- monoclinic InKSe2 [C2/c, no. 15]: r2SCAN+D4 atomic volume 31.7 Å^3/atom; vs expt.: volume = 31.17 Å³/atom (diffraction)